Computed values

We ran HSE06@PBE on zinc-blende GaN (F4̄3m) and found that its calculated min. direct gap is 2.744 eV. As measured, GaN (F-43m) has a band gap of 3.3 eV (zincblende, 0 K, direct).
When the point defect N(C) (next to 4 V and 2 Zr) in C₂VZr (P4/mmm) (1 out of 16) is calculated with DFT (LDA), the DOS near E_F (about ±0.4 eV) is 0.398 states/eV per atom.
We ran DFT (LDA) on AlCu₃ (0 0 1) (Pmmn) (9.1 Å thick film) and found that its calculated band gap E_g is 0.00 eV.
When Mo2SSe3 (Pmn21) is calculated with PET-OMAD-S+D3(BJ) (machine-learned potential), the formation enthalpy is -0.80 eV atom⁻¹.
We ran DFT (PBEsol) on rock-salt NY (0 0 1) (Fm3̄m) (12.1 Å thick film) (remark: doubtful: the gap is so narrow that the bands may be crossed or inverted) and found that its calculated min. direct gap is 0.107 eV. In the lab, bulk NY (Fm-3m) shows a smallest direct gap of 1.45 eV (powder, optical absorption edge).
When CGe₂Si₃ (1 0 0) (Imm2) (5.4 Å thick film) is calculated with DFT (PBEsol), the WF is 5.00 eV.
When the neutral point defect Vac(As) (site 2 of 2) in Al₅As₃P₂ (Imm2) (calculated in a cell of 30 atoms) is calculated with PBE0, the calculated gap between the highest occupied and lowest unoccupied levels is 1.154 eV and the largest single-site spin moment (m_max) is 0.050 μ_B.
We ran DFT (r2SCAN) on AlCZr₂ MAX phase (P6₃/mmc) and found that its DOS near E_F (about ±0.2 eV) is 0.303 states/eV per atom.